First-principles data

formula	symmetry	case	theory	mean atomic volume [Å3/atom]	lab value
ordered In0.75Ga0.25P0.75As0.25	Pm	-1.5% (001) biaxial strain	DFT (LDA)	23.6	-
NbZrBa2O6	Fm-3m	external pressure of 6 GPa	TM	13.9	-
HfTiAu2	P4mm	at 7.5 GPa	DFT (LDA)	16.5	-
SnCsFBr2	P21/m	external pressure of 3 GPa	DFT (LDA)	25.4	-
In3Pd2Rh	P4/mmm	-	DFT (r2SCAN)	17.1	-
AlCu2BSe4	I-4	-	WC	19.0	-
ordered TaW0.5Mo0.5	Fm-3m	-	optB86b-vdW	16.7	-
AlIr2Sr2Si	P4mm	-4.5% (001) biaxial strain	HSE12	24.0	-
Ba5SSe4	Immm	+1.6% uniaxial strain along [010]	DFT-PBEsol	34.8	-
Al3Cu2CoCa3Sr3	Cm	external pressure of 0.5 GPa	hybrid DFT (HSE06)	30.6	-
AgTi	Pmma	-	PET-OMat-S (machine-learned potential)	17.3	AgTi (P4/mmm): volume = 17.17 Å³/atom (diffraction)
In3AuBa2	Cm	external pressure of 8 GPa	r2SCAN+SOC	26.4	-
In6Te5S	Cm	-	PET-OMAD-S+D3(BJ) (machine-learned potential)	31.6	-
Y3MgO	Pm-3m	-	DFT-PBEsol	21.8	-
BeSrBaAs2	Cm	-	DFT (r2SCAN)	28.8	-
Zn2CdS2Se	C222	+1% (001) biaxial strain	DFT (r2SCAN)	20.5	-